Computed values

| Crystal | Space group | Case | Method | Magnetic moment [μB/atom] | expt. |
|---|---|---|---|---|---|
| tetragonal HfGd$_3$O | #115 | - | r²SCAN | 0.00 | - |
| CaCu5-type Co$_5$Y | - | ε_[11$\bar{2}$0] = +1%, uniaxial | AM05 | 1.14 | unstrained Co5Y (P6/mmm): saturation moment per atom = 1.367 μB |